Simulation summary

At the r2SCAN+rVV10 level, Sr₂₄MoSi₇O₇N (space group #1) shows a cell volume per atom of 25.8 Å^3/atom.

According to r2SCAN+rVV10, Nb₁₄Sn₃Bi₂ (space group #99) has a formation energy from the elements of 0.02 eV/atom.

At the r2SCAN level, Pd₃Au₇(0001) (space group #174) (slab: large) shows a meta-GGA (r2SCAN) adsorption energy for *O of 2.46 eV, an adsorption energy of OOH calculated with the r²SCAN functional of 4.23 eV and an E_ads(O) − E_ads(OOH) (r²SCAN) of -1.76 eV.

According to the study of adsorption in BEEF-vdW (on RPBE's structures), the (100) surface of Ru4AlGe3 (space group Pmmm) has a standard deviation of the hydrogen adsorption energy over the BEEF-vdW ensemble of 0.10 eV, a standard deviation of the sulfur adsorption energy over the BEEF-vdW ensemble of 0.16 eV and a Bayesian error estimate (BEEF-vdW) for the difference in hydrogen and sulfur adsorption energies of 0.17 eV.

At the r2SCAN level, full-Heusler Rh₂MnSi shows a D_calc of 9.12 g/cc, an energy relative to the most stable decomposition products of -16 meV atom⁻¹, a crystal binding energy relative to isolated atoms of 5.44 eV/atom and a density of states at the Fermi level of 0.27 per eV per atom.

At the r2SCAN+rVV10 level, Na3Ga3SiSe8 (space group P4/nbm) shows an incompressibility of 27 GPa.

According to HSE06, KCuSnSe₃ (space group #15) has a calculated minimum vertical gap between the valence and conduction bands of 0.90 eV and a calculated SOC-corrected band gap of 0.84 eV. Experimentally, it has a band gap of 1.04 eV.

According to r2SCAN, Y₂Th₄SnSe₁₂ (space group #12) has a formation energy from the elements of -1.83 eV/atom.

According to r2SCAN, Ca₂CrRe₂O₁₂ (space group #15) has a cell volume per atom of 13.9 Å^3/atom.

At the r2SCAN level, BaTh2W6Si6C3 (space group P4/mmm) shows a shear modulus G of 112 GPa and a Young modulus of 277 GPa.

According to r2SCAN, La₁₆TbIr₁₅O₄₈(011̄) (space group #1) has a surface formation energy of 1.30 J/m2.

At the r2SCAN level, LiTiO₂ (space group #141) shows a shear modulus G of 126 GPa and a Young modulus of 304 GPa.

At the the study of doping limits (r2SCAN+rVV10, against HSE06's band edges) level, TaNClF (space group C2/m) shows a p-type Fermi level limit above Ev of 2.00 eV and an EC − EF at the n-type doping limit of -0.02 eV.

According to r2SCAN, Zr₅RuN₃(110) (space group #123) has a surface formation energy of 1.60 J/m2.

According to r2SCAN, NiPt (space group #6) (remark: the magnetic order is undecided) has a largest site-resolved magnetic moment of 1.06 μB, a magnetization of 0.52 T, a magnitude of the spin polarisation of the Fermi-level density of states of 43 % and an energetic preference for ferromagnetism over the lowest-lying alternative ordering of 0.0 meV per magnetic atom. Experimentally, Ni0.5Pt0.5 (alloy, Fm-3m) has an ordered moment of 0.28 μB (for Ni, magnetic diffuse neutron scattering). Experimentally, NiPt (disordered, Fm-3m) has a saturation moment per atom of 0.25 μB (disordered, vibrating sample magnetometer).

According to HSE06, as a correction to r2SCAN+U+rVV10, W₅Re₂O₂₂(010) (space group #36) (remark: the crystal distorts in a learned potential) has a HSE06 ionisation potential (IP) of 9.02 eV and an electron affinity χ of the lowest-energy surface calculated with HSE06 of 6.68 eV.

At the r2SCAN level, MgMoN2 (space group R3m) shows a D_calc of 6.32 g/cc, an energy relative to the most stable decomposition products of 39 meV atom⁻¹ and a crystal binding energy relative to isolated atoms of 5.26 eV/atom.

At the r2SCAN level, Mg₂WMoN₄ (space group #57) shows a shear modulus G of 208 GPa and a Young modulus of 496 GPa.

At the r2SCAN level, PbBO₃(101̄4) (space group #148) shows a surface formation energy of 0.55 J/m2.

At the r2SCAN+rVV10 level, Sc2Te3 (space group C2/m) shows an incompressibility of 46 GPa.

According to r2SCAN, AlB2-type vanadium diboride(101̄1) (space group #191) has a surface formation energy of 2.15 J/m2.

According to r2SCAN+rVV10, Al₂TiSe₄ (space group #164) (remark: the magnetic order is undecided) has a largest site-resolved magnetic moment of 1.32 μB, a magnetization of 0.00 T and a magnitude of the spin polarisation of the Fermi-level density of states of 0.00 %.

At the r2SCAN+rVV10 level, NaLi₂Sr₂GaAs₂Te₂ (space group #14) shows a cell volume per atom of 26.6 Å^3/atom.

At the r2SCAN level, KLiNb2O4 (space group R-3m) shows a formation energy from the elements of -2.44 eV/atom.